Computed values

crystal	space group	system	theory	average volume per atom [Å³/atom]	observed
Mo1 Re1 S2 Te2	P3m1	(0001)-plane biaxial strain: +1.6%	PBE+D3(BJ)	20.3	-
CdSb	F-43m	-	DFT-PBE	35.0	CdSb (Pbca): volume = 28.46 Å³/atom (diffraction)